DFT results

1. monoclinic HfZrO4 (hafnium zirconate) (P2_1/c, no. 14), (001)-oriented surface, 10.8 Å thin film: DFT-PBE E_vac − E_CBM 2.97 eV
2. rhombohedral Hf5CN4 (R-3m, no. 166), neutral vacant hafnium site (site 2 of 3), 30-site supercell: DFT-PBEsol electronic density of states near the Fermi level (within about 0.4 eV) 0.238 states/eV per atom
3. WNbTe4, neutral vacant niobium site in a sheet, 36-site supercell: DFT-r2SCAN electronic density of states near the Fermi level (within about 0.4 eV) 0.382 states/eV per atom
4. Sb2Se3 (antimony(III) selenide), freestanding sheet: HSE03 ionization potential 5.95 eV
5. trigonal Sr3Ti2RuO9 (P-3m1, no. 164): MACE-MPA-0 (machine-learned potential) shear modulus (VRH average) 81.43 GPa, Young's modulus E in the Hill approximation 209.9 GPa, elastic tensor component C11 274.2 GPa, elastic tensor component C12 111.2 GPa, elastic tensor component C13 112.6 GPa, elastic tensor component C33 271.0 GPa
6. chalcopyrite copper indium disulfide: CHGNet 0.3.0 (machine-learned potential) atomic volume 21.7 Å^3/atom [measured: volume = 21.04 Å³/atom (diffraction)]
7. cubic potassium manganese trifluoride, cesium-on-potassium substitution, substitution level 1/8: DFT-PBE total magnetization of the cell 0.000 Bohr magnetons, highest spin magnetic moment among all atomic sites 4.822 Bohr magnetons
8. RhCo (P-6m2), under +2% of biaxial strain in the (0001) plane: DFT-PBEsol electronic density of states near the Fermi level (within about 0.4 eV) 1.240 states/eV per atom, spin polarisation in the vicinity of the Fermi level -8.05 %, highest spin magnetic moment among all atomic sites 1.929 Bohr magnetons